Calculations on Li3CrMo2O6 (C2/m) with SOGGA11 (remark: not the ground state) yield a net moment of 0.14 μB/atom.
With PET-OMat-S (machine-learned potential), we obtain for AlGa7N8 (P3m1) a volume of 11.6 Å³/atom.
Calculations on Ca2CdP2 (P3m1) with r2SCAN yield a mean electron mass of 0.14 m_e.
Calculations on digallium pentatelluride (I4/m) with HSE12 yield a lowest optical phonon at the zone centre (negative if imaginary) of 65.92 cm⁻¹.
With HSE06, we obtain for Ti2AlN (P63/mmc) (+2.25% shear strain between [0001] and [11-20]) a density of states within about 0.2 eV of the Fermi level of 0.358 states/eV per atom, an energy relative to the unstrained cell of 2.816 meV/atom and a shear stress of 3.130 GPa.
With HSE06, we obtain for AgTaCl6 (R-3) (at 0.5 GPa) a change in volume of -3.799 %.
Calculations on LaFe2Ge2 (I4/mmm) with WC yield a calculated band gap of 0.00 eV. In experiments on it, the band gap is 0 eV (a metal, no gap).
Calculations on Be2HgZnTe4 (P3m1) with LDA yield a mean electron mass of 0.09 m_e.
Calculations on CaLaNi (Cmcm) with PBEsol yield a lowest optical phonon at the zone centre (negative if imaginary) of 51.75 cm⁻¹.
Calculations on monoclinic CaSi2O5 with r2SCAN yield a mean distance from the Si site to its first shell of neighbours of 1.732 Å.
With r2SCAN, we obtain for Ca2LaTaO6 (R-3) (on the lattice of Sr2LaTaO6) (remark: without LO-TO splitting) a top optical phonon of 723 cm-1.
With r2SCAN, we obtain for cubic zinc sulfide a volume of 19.5 Å³/atom. Experimentally, it has a volume of 20.51 Å³/atom (diffraction).